{"formula": "ScHf3C2S2", "sg": "P3m1", "xc": "vdW-DF-cx", "formation energy [eV/atom]": -1.56}
{"formula": "CoCu", "sg": "Pm3̄m, cubic", "xc": "HSE", "remark": "doubtful: it includes the strain energy of another functional's geometry", "formation energy [eV/atom]": 0.26}
{"formula": "Ag₄F₂Se", "sg": "I4/mmm, tetragonal", "xc": "r²SCAN", "formation energy [eV/atom]": -0.61}
{"formula": "Ge₂Pb₂TiV₃", "sg": "P3m1, trigonal", "xc": "PET-OMat-S (machine-learned potential)", "formation energy [eV/atom]": 0.14}
{"formula": "BiSbSe₄", "sg": "P1̄, triclinic", "xc": "PET-OMAD-S+D3(BJ) (machine-learned potential)", "formation energy [eV/atom]": -0.22}
{"formula": "O₆OsSr₂Zn", "sg": "C2/m, monoclinic", "xc": "SOGGA", "remark": "doubtful: it includes the strain energy of another functional's geometry", "formation energy [eV/atom]": -1.94}
{"formula": "Cu₂FePd₄Pt₂", "sg": "Imm2, orthorhombic", "xc": "PET-OMat-S (machine-learned potential)", "formation energy [eV/atom]": -0.13}
{"formula": "cadmium(II) selenide", "sg": "P6₃/mmc, hexagonal", "case": "started as NiAs type", "observed": "CdSe (P63mc): formation enthalpy -144 kJ/mol (at 298 K, from vapour pressures and emf measurements)", "xc": "LDA", "formation energy [eV/atom]": -0.47}